First-principles data

formula & space group & system & method & remark & result & measured \\
\hline
orthorhombic Al$_{4}$Ir$_{3}$Ru$_{3}$Ti$_{2}$ & Imm2, no. 44 & iron dopant on an iridium site (Fe$_{\mathrm{Ir}}$) (next to 6 Al, 4 Ir, 2 Ru and 2 Ti), 1-in-6 replacement & MACE-MPA-0 (machine-learned potential) & - & substitution energy 1.18 eV & - \\
Y3Ni8Ag & R3m & Sc substituting for Y (next to 12 Ni and 4 Y), 1 in 9 & BEEF-vdW & doubtful: it includes the strain energy of another functional's geometry & substitution energy -0.15 eV & - \\
CoSi4 & P3121 & Ge substituting for Si (site 2 of 3), 1 in 24 & LDA & doubtful: it includes the strain energy of another functional's geometry & substitution energy 0.28 eV & - \\
monoclinic Nb$_{4}$Se$_{3}$S$_{3}$ & Pm, no. 6 & - & PET-OMat-S (machine-learned potential) & - & bulk modulus K 72 GPa & - \\
trigonal Co$_{2}$Ru$_{3}$Mo$_{2}$ & P3m1, no. 156 & tungsten dopant on a molybdenum site (W$_{\mathrm{Mo}}$) (site 2 of 4), 8.33% W doping & PBEsol & - & lattice parameter a 2.688 angstrom; lattice parameter c 29.48 angstrom; mean distance between the dopant and its 12 nearest neighbours 2.739 angstrom; relative change in volume per atom 0.129 % & - \\
orthorhombic BiSnAuAg$_{4}$Sb & I2$_{1}$2$_{1}$2$_{1}$, no. 24 & - & r2SCAN+rVV10 & - & computed E$_{g}$ 0.00 eV & - \\
triclinic Pb$_{8}$STe$_{7}$ & P$\bar{1}$, no. 2 & neutral vacant tellurium site (Va$_{\mathrm{Te}}$) (site 4 of 4), 32-atom supercell, referenced to the pure elements & HSE06 & - & formation energy 2.24 eV & - \\
rhombohedral CoLa & R$\bar{3}$m, no. 166 & nickel dopant on a cobalt site (Ni$_{\mathrm{Co}}$), 1-in-14 replacement & WC & - & average DOS within approximately ±0.4 eV of the Fermi level 1.500 states/eV per atom & - \\
two-layer pseudowollastonite (calcium metasilicate) & - & antimony dopant on a silicon site (Sb$_{\mathrm{Si}}$) (site 1 of 2), 1-in-6 replacement & r2SCAN+rVV10 & - & net spin magnetic moment per cell 1 Bohr magnetons; maximum local spin moment 0.265 Bohr magnetons & - \\
β-mercury sulfide & F$\bar{4}$3m, no. 216 & chlorine dopant on a sulfur site (Cl$_{\mathrm{S}}$), 1-in-16 replacement & r2SCAN & - & lattice parameter a 5.966 angstrom; mean distance between the dopant and its 4 nearest neighbours 2.904 angstrom; relative change in volume per atom 1.920 % & - \\
Ga6NP5 & P3m1 & neutral P vacancy (site 3 of 5), 48-atom cell, from the pure elements & r2SCAN & - & formation energy 3.28 eV & - \\
triclinic GaZn$_{3}$Sr$_{3}$ & P$\bar{1}$, no. 2 & (110) surface plane, 8.4 Å thin film & HSE06 & - & computed E$_{g}$ 0.00 eV & - \\
tetragonal CdCu$_{2}$GeTe$_{4}$ & I$\bar{4}$2m, no. 121 & scandium dopant on a cadmium site (Sc$_{\mathrm{Cd}}$), 1-in-4 replacement & r2SCAN & - & lattice parameter a 6.194 angstrom; lattice parameter c 12.04 angstrom; mean distance between the dopant and its 4 nearest neighbours 2.808 angstrom; relative change in volume per atom 0.723 % & - \\
orthorhombic TlO$_{4}$Cl & Pnma, no. 62 & (010) surface plane, 8.6 Å thin film & PBEsol & - & E$_{vac}$ − E$_{VBM}$ 7.25 eV & - \\
monoclinic AlGaAsSb & Cm, no. 8 & - & LDA & - & average DOS within approximately ±0.2 eV of the Fermi level 0.360 states/eV per atom; mean Fermi velocity ⟨v$_{F}$⟩ 9.253 10⁵ m/s & - \\
monoclinic Al$_{3}$Ga$_{3}$In$_{2}$N$_{8}$ & Cm, no. 8 & neutral vacant nitrogen site (Va$_{\mathrm{N}}$) (site 4 of 8), 32-atom supercell, referenced to the pure elements & HSE06 & doubtful: it includes the strain energy of another functional's geometry & formation energy 5.70 eV & - \\
monoclinic Hf$_{3}$ScTe$_{8}$ & C2/m, no. 12 & neutral interstitial scandium (Sc$_{\mathrm{i}}$), 24-atom supercell, referenced to the pure elements & rVV10 & - & formation energy -2.18 eV & - \\
chalcopyrite silver gallium sulfide & I$\bar{4}$2d, no. 122 & - & RS-DDH & - & computed largest energy gap near the Fermi level 2.312 eV; computed occupied-unoccupied gap 2.312 eV & band gap = 2.73 eV \\
tetragonal FeTa$_{5}$ & P4/mmm, no. 123 & (101) surface plane, 12.1 Å thin film & AM05 & - & total magnetic moment per atom 0.03 Bohr magnetons per atom & - \\
orthorhombic In$_{2}$Au$_{3}$Sb & Cmcm, no. 63 & (010) surface plane, 3.7 Å thin film & HSE06 & - & workfunction 4.10 eV & - \\
tetragonal FeCs$_{3}$Br$_{5}$ & I4/mcm, no. 140 & chlorine dopant on a bromine site (Cl$_{\mathrm{Br}}$) (next to 1 Fe), 1-in-20 replacement & PBEsol & - & substitution energy -0.30 eV & - \\
hexagonal Rh$_{2}$Mg & P6$_{3}$/mmc, no. 194 & - & r2SCAN & - & cell volume per atom 15.7 Å^3/atom & - \\
In2Cu2BiSb & P-4m2 & - & PBEsol & - & cell volume per atom 22.4 Å^3/atom & - \\
Rh3CuGa4 & I4/mmm & (100) surface, 10.1 Å film & r2SCAN & - & workfunction 4.83 eV & - \\
monoclinic VWMo$_{2}$Se$_{5}$Te$_{3}$ & Pm, no. 6 & - & LAK & doubtful: it includes the strain energy of another functional's geometry & formation energy -0.42 eV atom⁻¹ & - \\
hexagonal Bi$_{2}$AuMg$_{6}$ & P$\bar{6}$2m, no. 189 & - & HSE06 & - & average DOS within approximately ±0.2 eV of the Fermi level 0.151 states/eV per atom & - \\
cubic ZnCa$_{3}$N & Pm$\bar{3}$m, no. 221 & - & PBEsol & - & average DOS within approximately ±0.4 eV of the Fermi level 0.664 states/eV per atom & - \\
h-tungsten trioxide & P6/mmm, no. 191 & hafnium dopant on a tungsten site (Hf$_{\mathrm{W}}$), 11.1% Hf doping & PBEsol & doubtful: the cells may be in different spin or electronic states, so their differences needn't come from the stated change & net spin magnetic moment per cell 0.169 Bohr magnetons; maximum local spin moment 0.014 Bohr magnetons & - \\
CeNi4B & P6/mmm & neutral B vacancy, 36-atom cell, from the pure elements & HSE06 & doubtful: it includes the strain energy of another functional's geometry & formation energy 1.01 eV & - \\
orthorhombic Cd$_{3}$Se$_{2}$Te & Fdd2, no. 43 & (010) surface plane, 19.8 Å thin film & r2SCAN & - & surface energy per unit area 0.30 J/m^2 & - \\
cubic boron arsenide & F$\bar{4}$3m, no. 216 & (110) surface plane, 11.8 Å thin film & HSE06@PBE & - & computed lowest direct bandgap 2.070 eV & bulk BAs (zinc blende, F-43m): smallest direct gap = 4.12 eV (300 K, spectroscopic ellipsometry) \\
tetragonal NiPt$_{3}$Fe$_{4}$ & P4/mmm, no. 123 & copper dopant on a platinum site (Cu$_{\mathrm{Pt}}$) (site 2 of 2), 16.7% Cu doping & r2SCAN & - & mean distance between the dopant and its 12 nearest neighbours 2.657 angstrom; relative change in volume per atom -1.874 % & - \\